compound & space group & system & method & remark & result & expt. \\
\hline
GaAlSb$_2$ (100) surface & Pmn2$_1$ & thickness t = 17.3 Å & PBEsol & - & electron affinity 4.0 eV & - \\
MgScPd4Ga2 & R-3m & (10-10) surface, 6.4 Å film & optPBE-vdW & - & density of states within about 0.2 eV of the Fermi level 0.529 states/eV per atom & - \\
ZrW$_2$O$_8$ (zirconium tungstate) & C2/c & - & r2SCAN & - & onset of strong absorption (10 per μm) 4.039 eV; reflectance at 589 nm 16.26 %; refractive index at 589 nm 2.352; extinction coefficient at 589 nm 0.000; refractive index at 193 nm 2.049; extinction coefficient at 193 nm 1.214 & - \\
FeCo$_3$Ga$_2$ (110) surface & P4/mmm & thickness t = 8.0 Å & r2SCAN & - & work function 4.7 eV & - \\
Hg$_2$Zn$_3$SeS$_2$Te$_2$ & Cm & - & vdW-DF2 & - & energy of mixing from Hg2Zn3Se3Te2 and Hg2Zn3S3Te2 in the Cm structure 1.807 meV/atom & - \\
RuNiCuAl$_2$ & I4mm & - & AM05 & - & density of states within about 0.2 eV of the Fermi level 0.443 states/eV per atom & - \\
RbBrF$_2$ (11-20) surface & R-3m & thickness t = 9.1 Å & r²SCAN+D3(BJ) & - & ionization energy 6.4 eV & - \\
Ag$_5$SbS$_4$ & Cmc2$_1$ & P incorporated on the Sb sublattice, 1-in-4 replacement & DSH & - & theoretical widest gap near the Fermi level 1.867 eV; theoretical gap between filled and empty levels 1.867 eV & undoped Ag5SbS4 (stephanite, Cmc21): band gap = 1.62 eV (powder, diffuse reflectance spectroscopy) \\
Sc2Pt2Ga3Al & Cm & neutral Sc-on-Pt antisite (next to 1 Al, 5 Ga and 3 Sc), 32-atom cell & HSE06 & - & density of states within about 0.4 eV of the Fermi level 0.331 states/eV per atom & - \\
CaSn$_2$Te$_3$ (10-10) surface & P-3m1 & thickness t = 7.7 Å & HSE06 & - & theoretical band gap 0.9 eV & - \\
D022 TaAl3 & I4/mmm & Au substituting for Al (site 1 of 2), 1 in 27 & PET-OMAD-S (machine-learned potential) & - & substitution energy 0.3 eV & - \\
TiCrN$_2$ & P-3m1 & Mn incorporated on the Cr sublattice (site 1 of 2), 1-in-12 replacement & r2SCAN & not the ground state & lattice constant a 2.986 Å; lattice constant c 14.47 Å; mean distance from the doped site to its 6 nearest neighbours 2.141 Å; change in volume per atom 0.428 % & - \\